Calculated properties

According to PBEsol+SOC, EuPt in Cmcm has a calculated band-gap energy of 0.00 eV.

At the SOGGA level, Hg5ZnS2Te4 in P3m1 (uniaxial strain ∥ [1-100]: +2%) shows a mean atomic volume of 30.0 Å³ per atom.

At the r2SCAN level, CoPdAu2In in P3m1 (uniaxial strain ∥ [0001]: -2%) shows a unit-cell edge length a of 4.339 Å, a c-axis lattice parameter of 5.560 Å, a density ρ of 12.35 g/cm3, an average nearest-neighbor distance ⟨d_NN⟩ of 2.666 Å, a minimum first-shell distance around Au of 2.596 Å and a maximum first-shell bond length around gold of 2.920 Å.

According to optB88-vdW, NbWMoTe6 in Cm has an electronic DOS in a window of about ±0.2 eV centered on the Fermi energy of 0.472 states/eV per atom.

According to r2SCAN+rVV10, C2Cl16Si6 in P-1 (under 1.5 GPa) has a mean atomic volume of 22.1 Å³ per atom.

According to LDA, C12H10CuN12 in P-1 (remark: doubtful: the cells may be in different spin or electronic states, so their differences needn't come from the stated change) has a calculated band-gap energy of 0.70 eV.

According to r2SCAN, YAgTeSe in P2/m has a formation energy per atom of -1.24 eV atom⁻¹.

According to rev-vdW-DF2, Sc2Mg3Ge in Pm (lattice fixed to that of Sc2Pb3Ge) has an electronic DOS in a window of about ±0.2 eV centered on the Fermi energy of 0.662 states/eV per atom.

According to r2SCAN, HgGeSe in Pmn2_1 (remark: doubtful: it relaxed to a cell whose proportions differ from the given one's by over 8%) has a m_e* of 0.26 m₀.

According to PET-OMAD-S (machine-learned potential), Mg4CuGa in I422 has a bulk modulus B_0 of 52 GPa.

At the HSE06 level, BaAu3Cu2 in P6/mmm shows a formation energy per atom of -0.33 eV atom⁻¹.

At the vdW-DF-C09 level, Mg5AgIn in P4/mmm (remark: without LO-TO splitting) shows a highest-frequency Γ mode without LO–TO splitting of 279 1/cm.

At the r2SCAN level, Rh3Ni2Cu in P3m1 (remark: doubtful: it includes the strain energy of another functional's geometry) shows a formation energy per atom of 0.08 eV atom⁻¹.

At the HSE06 level, RbBaAs in P-62m shows a calculated minimum direct band gap of 0.897 eV and a m_h* (harmonic average over directions) of 0.381 m₀.

At the MACE-MPA-0 (machine-learned potential) level, Hf3Co2Ir2Si5 in Pmm2 shows a formation energy per atom of -0.69 eV atom⁻¹.

According to HSE06, Cd2ZnS2Se in Cmc21 has a calculated minimum direct band gap of 2.263 eV.

According to PET-OMat-S (machine-learned potential), Mn2Au4Zn3 in C2/m has a formation energy per atom of -0.14 eV atom⁻¹.

According to SevenNet-0 (machine-learned potential), Mg2LuSbO6 in R3 (on the lattice of Mg2ScSbO6) has a bulk modulus B_0 of 173 GPa.

At the PBEsol level, Cd4ZnS4Se in R3m shows a formation energy per atom of -0.63 eV atom⁻¹.

According to BEEF-vdW, B6P5As in Cm has a calculated minimum direct band gap of 1.472 eV.

At the OFR2 level, Fe2Si in P-3m1 (-1.6% uniaxial strain along [0001]) shows a net magnetization of 0.67 μB per atom.

At the PBEsol level, Ba5AuZn4 in P4/mmm shows a lowest zone-center optical phonon frequency (negative if imaginary) of 27.79 1/cm.

According to N12-SX, CuPS3 in P4_2/mnm (under 3 GPa) has a calculated minimum direct band gap of 2.418 eV. Experimentally, CuPS3 (P42/mnm) at ambient pressure has a band gap of 2.2 eV (298 K, UV-vis diffuse reflectance).

At the evGW@r2SCAN level, Ga2ScAlO6 in C2/m shows a calculated band-gap energy of 4.49 eV.